In the lab, unstrained H3TeCCl3 (P21/c) shows a volume of 18.84 Å³/atom (diffraction). With PET-MAD-S 1.6+D3(BJ) (machine-learned potential), we obtain for monoclinic H₃TeCCl₃ (space group P2₁/c, #14) (ε_[010] = -1%, uniaxial) a cell volume per atom of 18.7 Å³ per atom.
Calculations on Al4P3As (space group Amm2) with GFN1-xTB (tight binding) yield a cell volume per atom of 21.4 Å³ per atom.